First-principles data

Cu3In3Ga2P2S6 [P-42c] by r2SCAN+rVV10 → calculated density 4.65 g/cm3, formation energy ΔE_cp relative to the most competing phases 10 meV per atom, cohesive energy of the solid 3.84 eV per atom
GaFe₃ [Pm3̄n, No. 223] by r2SCAN → mean atomic volume 12.3 Å^3/atom; vs experiment: GaFe3 (Pm-3m): volume 12.45 Å³/atom (diffraction)
Ir₅Ni₅Ba₆Rb₄O₃₀ [R3̄m, No. 166] by r2SCAN → mean atomic volume 13.8 Å^3/atom
VSr₅Sb₄ [P6̄m2, No. 187] by r2SCAN → mean atomic volume 35.7 Å^3/atom